Formula  Symmetry  Case  Theory  Remark  Result  experimental value
Al<sub>4</sub>NiPt<sub>3</sub>  R3, No. 146  neutral missing Al atom (next to 6 Al, 2 Ni and 5 Pt), under -0.5% of biaxial strain in the (0001) plane ({111} on the underlying cubic axes), 32-atom cell, from the pure elements  MACE-MPA-0 (machine-learned potential)  -  E<sub>f</sub> 2.28 eV  -
SnAu2Ag4In5  Cm  -  SCAN  -  near-Fermi-level density of states (DOS, window half-width ≈ 0.4 eV) 0.303 states/eV per atom  -
tetragonal BiBrO  -  freestanding sheet, 3 layers  rVV10  -  valence band maximum below the vacuum level 7.28 eV  BiBrO (P4/nmm): ionisation energy 5.94 eV (as-prepared powder, UPS)
rocksalt EuO  -  -  HSEsol  -  maximum local spin moment 6.710 μB  ordered moment 6.9 μB (rock salt, for Eu)
Hf<sub>2</sub>O<sub>9</sub>Sr<sub>3</sub>Ta  P4/mmm, No. 123  -  r2SCAN  -  lattice parameter along the a axis 4.080 Å; unit-cell parameter c 12.27 Å  -
Zr3HfCr2N6  P-62m  -  PBEsol  -  cell volume per atom 10.5 Å³/atom  -
IrNiSi<sub>2</sub>  Pmn2<sub>1</sub>, No. 31  -  PBE  -  lattice parameter along the a axis 3.477 Å; unit-cell edge length b 5.265 Å; unit-cell parameter c 5.915 Å  -
Bi<sub>3</sub>SbTe<sub>6</sub>  Cm, No. 8  freestanding sheet, 1 layer  LDA  -  valence band maximum below the vacuum level 5.45 eV  -
ordered PtGe<sub>0.5</sub>Si<sub>0.5</sub>  -  (100)-oriented film, about 7 Å thick (on the ordered crystal's own axes), with Ta for the outermost Ge  PBEsol  -  average nearest-neighbor distance 2.445 Å; distance between the outermost atomic planes 5.607 Å; first-neighbor distance from a substitutional site to the film's host atoms 2.549 Å  -
Ba<sub>2</sub>Hf<sub>2</sub>O<sub>9</sub>SrTi  Cmmm, No. 65  -  PBEsol  doubtful  hole eff. mass (directional harmonic avg.) 1.429 m₀  -
Al<sub>10</sub>MoNb  R-3, No. 148  Ta-on-Mo substitution, 1 in 4  SevenNet-l3i5 (machine-learned potential)  -  substitutional energy 0.37 eV  -
BaSrTiMnO6  Pmmm  -  MACE-MPA-0 (machine-learned potential)  -  compression modulus 146 GPa  -
AlGa<sub>2</sub>P<sub>3</sub>  Imm2, No. 44  neutral H at an interstitial site, 30-atom cell, from the pure elements  rSCAN  doubtful: it includes the strain energy of another functional's geometry  E<sub>f</sub> 2.24 eV  -
HfTa  R-3m, No. 166  (11-20) slab, 6.1 Å film  PBE  -  near-Fermi-level density of states (DOS, window half-width ≈ 0.2 eV) 1.205 states/eV per atom  -
ordered Hf<sub>0.5</sub>Ti<sub>0.5</sub>O<sub>2</sub>  C2/m, No. 12  -  PBEsol  -  lattice parameter along the a axis 10.77 Å; unit-cell edge length b 3.885 Å; unit-cell parameter c 7.754 Å; density ρ 6.377 g/cm3; average nearest-neighbor distance 1.961 Å; angle β between the conventional lattice vectors a and c 111.2 °  Hf0.5Ti0.5O2 (Pbcn): density 7.21 g/cm³
CLi<sub>2</sub>O<sub>3</sub>  C2/m, No. 12  -  r2SCAN  -  theoretical energy band gap 5.13 eV  CLi2O3 (C2/c): optical gap 7.5 eV (roughly, between 7.1 and 7.6 eV by the onset's assumed shape, at 295 K, by reflection electron energy loss spectroscopy)